Simulation summary

Task: estimate the r2SCAN+SOC result for Ga3BAsSb2P (space group Pm).
Answer: volume per atom 22.2 Å3/atom

Task: estimate the PET-MAD-S 1.6 (machine-learned potential) result for Al5As3Sb2 (space group Imm2) (+2% biaxial strain in the (001) plane).
Answer: volume per atom 25.9 Å3/atom

Task: estimate the DFT-PBEsol result for Ge3Si7 (space group R3m) (+0.75% biaxial strain in the (0001) plane).
Answer: volume per atom 21.0 Å3/atom

Q: What does r2SCAN+SOC give for Hf6Al3C2N (space group C2/m)?
A: The volume per atom is 16.2 Å3/atom.

Task: estimate the PET-MAD-S 1.6 (machine-learned potential) result for LaIrAs (space group I4_1md) (+1% (100) biaxial strain).
Answer: volume per atom 22.3 Å3/atom

Q: What does HSE06+D3(BJ) give for Mo3S3Se2Te (space group Cm) (-0.75% (001) biaxial strain)?
A: The volume per atom is 18.3 Å3/atom.

Task: estimate the PET-OMAD-S (machine-learned potential) result for Al2PAs (space group Pmn21).
Answer: volume per atom 21.6 Å3/atom

Q: What does mBEEF give for Nb2Pt3 (space group Immm)?
A: The volume per atom is 15.5 Å3/atom.

Task: estimate the hybrid DFT (HSE06) result for MnIr2 (space group Cmmm) (under uniaxial strain of +3.6% in the [010] direction).
Answer: volume per atom 14.4 Å3/atom

Task: estimate the EAM (force field) result for TiCo4Au (space group F-43m).
Answer: volume per atom 13.2 Å3/atom

Task: estimate the SCAN+rVV10 result for Ba4H4AtCl3 (space group I4mm).
Answer: volume per atom 24.9 Å3/atom

Q: What does r2SCAN+D3(BJ) give for GaAl5P5As (space group Cm) (-1% (001) biaxial strain)?
A: The volume per atom is 20.3 Å3/atom.

Task: estimate the DFT (r2SCAN) result for LiCd2InSe4 (space group I-42m).
Answer: volume per atom 27.6 Å3/atom

Q: What does DFT-PBEsol give for CsRbAl2S4 (space group C2) (under uniaxial strain of -1% in the [010] direction)?
A: The volume per atom is 28.9 Å3/atom.

Task: estimate the r2SCAN-L result for In3SbTe2 (space group I4/mmm).
Answer: volume per atom 29.8 Å3/atom

Q: What does PET-OMat-S (machine-learned potential) give for ScBiSe (space group I4/mmm)?
A: The volume per atom is 25.6 Å3/atom.

Q: What does DFT (r2SCAN) give for PbSnS2 (space group R-3m)?
A: The volume per atom is 25.6 Å3/atom.

Task: estimate the DFT-PBEsol result for Ba2Pb2P2O (space group I4/mmm).
Answer: volume per atom 27.2 Å3/atom

Q: What does PET-OMat-S (machine-learned potential) give for BeZnSnPbAs4 (space group I-4)?
A: The volume per atom is 25.0 Å3/atom.

Task: estimate the HSE03 result for Hf2SnSb3 (space group P-4m2).
Answer: volume per atom 23.7 Å3/atom

Q: What does DFT-PBEsol give for HfZrTi2Ta4Ge4 (space group Amm2) (at p = 8 GPa)?
A: The volume per atom is 16.6 Å3/atom.

Task: estimate the DFT (r2SCAN) result for ZrTi2NbGe2 (space group P4mm).
Answer: volume per atom 17.2 Å3/atom

Q: What does optB88-vdW give for Mg3N2 (space group P6_3/mmc)?
A: The volume per atom is 13.0 Å3/atom.

Q: What does PET-OMat-S (machine-learned potential) give for MgGa2Se4 (space group P-42m)?
A: The volume per atom is 26.2 Å3/atom.

Q: What does DFT-PBEsol give for ordered Cs0.5Li0.5I (space group P4/nmm)?
A: The volume per atom is 39.8 Å3/atom.

Task: estimate the SevenNet-l3i5 (machine-learned potential) result for PbHgSe2 (space group P3m1).
Answer: volume per atom 35.4 Å3/atom

Task: estimate the optB86b-vdW result for RuCuAl4 (space group R-3m).
Answer: volume per atom 16.5 Å3/atom

Q: What does DFT (LDA) give for ordered Ge0.125Si0.875C (space group F-43m)?
A: The volume per atom is 10.4 Å3/atom.

Task: estimate the DFT (LDA) result for In3ScO6 (space group R-3).
Answer: volume per atom 12.5 Å3/atom

Q: What does SG4 give for Cu3Au-type HfPt3 (-1.5% (001) biaxial strain)?
A: The volume per atom is 15.5 Å3/atom.
In the lab, unstrained HfPt3 (P63/mmc) shows a volume of 15.83 Å³/atom (diffraction).

Q: What does MACE-MPA-0 (machine-learned potential) give for Sr2CN2BrI (space group Cm)?
A: The volume per atom is 26.0 Å3/atom.

Q: What does DFT (r2SCAN) give for Cs2SnBr2Cl2I2 (space group Fmmm)?
A: The volume per atom is 38.7 Å3/atom.